HfZrSe4 (space group R-3m); PET-OMat-S (machine-learned potential); volume: 22.3 Å3/atom
Cs2SnBr2I4 (space group I4/mmm); DFT-PBE; volume: 45.9 Å3/atom
Ga2Al6PAs7 (space group Cm); DFT-r2SCAN; volume: 22.6 Å3/atom
BaSrTi2O6 (space group Fm-3m); DFT-PBE; volume: 12.6 Å3/atom
BaPbN2C2S2Cl2 (space group Pm); DFT (LDA); volume: 20.3 Å3/atom
α-ZrSi (space group Pnma); DFT-r2SCAN; volume: 17.7 Å3/atom; vs measured: volume = 17.41 Å³/atom (diffraction)
TiVO4 (space group Cmmm); DFT-PBE; volume: 10.4 Å3/atom
ZnHg2Te3 (space group C2); PET-OMAD-S (machine-learned potential); volume: 28.5 Å3/atom
hexagonal CdS; SevenNet-l3i5+D3(BJ) (machine-learned potential); volume: 25.3 Å3/atom; vs measured: volume = 25.12 Å³/atom (diffraction)
ordered Ba0.5Ca0.5 (space group Pm-3m); WC; volume: 47.1 Å3/atom
NiO (space group Fm-3m); DFT-PBE (remark: not the ground state; doubtful); volume: 9.4 Å3/atom; vs measured: volume = 9.12 Å³/atom (diffraction)
IrPd (space group R-3m); PET-MAD-S 1.6 (machine-learned potential); volume: 14.5 Å3/atom